Simulation summary

Crystal; Space group; System; Theory; Remark; Result; measured
Ge6Si5Sn; No. 5; ε_[010] = +1%, uniaxial; HSE06@PBE; -; calculated bandgap 0.9 eV; -
BiCl6Sb; -; free-standing 2D crystal; DFT-PBE; -; ionization potential (IP) 7.1 eV; -
HfSiO4; C2/m; -; DFT-PBEsol; -; formation energy per atom -3.1 eV per atom; HfSiO4 (hafnon (zircon structure), I41/amd): formation enthalpy -2050.6 kJ/mol (298 K, drop solution calorimetry)
Co4FeNi; No. 156; under biaxial strain of +1% in the (0001) plane, other dimensions fixed; DFT-r2SCAN; -; magnetic moment per atom 1.7 Bohr magnetons per atom; -
Al2LaN4Sc; No. 166; -; PET-OMat-S (machine-learned potential); -; mean atomic volume 11 Å³ per atom; -
anatase-type zirconia; -; -; SevenNet-l3i5 (machine-learned potential); -; incompressibility 175 GPa; ZrO2 (phase not stated): bulk modulus 212 GPa
lithium lanthanum tungstate; No. 82; -1% equibiaxial strain in (001); PET-OMAD-S (machine-learned potential); -; mean atomic volume 13 Å³ per atom; -
Bi2O2Se; I4/mmm; -; MS2; -; lowest optical-branch frequency at the BZ center (negative for an imaginary mode) 48.21 cm⁻¹; -
AgAl2Co; No. 123; -2% equibiaxial strain in (001); DFT-PBEsol; -; magnetic moment per atom 0.1 Bohr magnetons per atom; -
AgInOSe; No. 156; -; MACE-MPA-0 (machine-learned potential); without LO-TO splitting; highest optical phonon frequency at Γ 300 cm⁻¹; -
TlCl; Cmcm; +0.5% biaxial strain in the (100) plane; DFT-PBEsol; -; ε(0) 23; unstrained TlCl (Pm-3m): static permittivity 32.2 (293 K, at 1-100 kHz)
tetragonal indium monotelluride; -; +3% shear, axes [100] and [001]; DFT-PBE; -; "mean nearest-neighbour (NN) spacing 3.042 Å; shortest center-to-vertex distance in the In coordination polyhedron 2.858 Å; longest In bond length in the first coordination shell 3.700 Å"; -
Ga6N5P; No. 156; +1% equibiaxial strain in (0001); DFT-r2SCAN; -; density of states within about 0.4 eV of the Fermi energy 0.036 states/eV per atom; -
calcium sulfate; No. 216; +1% uniaxial deformation along [001], cell otherwise fixed; MACE-MPA-0+D3(BJ) (machine-learned potential); without LO-TO splitting; highest optical phonon frequency at Γ 1059 cm⁻¹; unstrained CaSO4 (Cmcm): highest zone-centre phonon 1160 cm⁻¹ (Raman)
TiW4; No. 69; -; MS2; -; density of states within about 0.2 eV of the Fermi energy 0.652 states/eV per atom; -
beta-SbO2; C2/c; -; DFT-PBEsol; -; incompressibility 92 GPa; bulk modulus 105 GPa (powder, 296 K, synchrotron XRD in a diamond anvil cell)
GaHf; No. 187; -; MACE-MPA-0 (machine-learned potential); without LO-TO splitting; highest optical phonon frequency at Γ 155 cm⁻¹; -
Cu10ScSr; No. 191; ε_[0001] = +3%, uniaxial; DFT-PBE; -; "length of lattice vector a 5.039 Å; lattice constant c 8.448 Å; mass per unit volume 6.865 g/cm³; mean nearest-neighbour (NN) spacing 2.600 Å; shortest center-to-vertex distance in the Sr coordination polyhedron 2.909 Å; longest Sr bond length in the first coordination shell 3.317 Å"; -
MoS6TaV2; No. 146; -; DFT-PBE; not the ground state; magnetic moment per atom 0.3 Bohr magnetons per atom; -
Mo2S3Te; Imm2; +0.75% biaxial strain in the (010) plane; PBE+D3(BJ); doubtful; harmonic average of the effective mass of holes over crystal directions 1.296 m_0; -
NbO3Sr; No. 63; -; AM05; doubtful: it includes the strain energy of another functional's geometry; formation energy per atom -2.7 eV per atom; -
nickel monoboride; No. 221; -; DFT-PBE; -; "elastic stiffness coefficient c44 79.61 GPa; Poisson's ratio (Voigt–Reuss–Hill average) 0.393; aggregate compressional wave velocity VP 7.074 km s⁻¹; transverse acoustic velocity vT in polycrystalline form 2.972 km s⁻¹; Debye characteristic temperature from elastic data 501.0 K"; -
Hf3Si4Zr; No. 6; pressurized to 2 GPa; DFT-r2SCAN; -; density of states within about 0.2 eV of the Fermi energy 0.213 states/eV per atom; -
tantalum dioxybromide; No. 123; -; DFT (LDA); doubtful: it includes the strain energy of another functional's geometry; formation energy per atom -2.4 eV per atom; -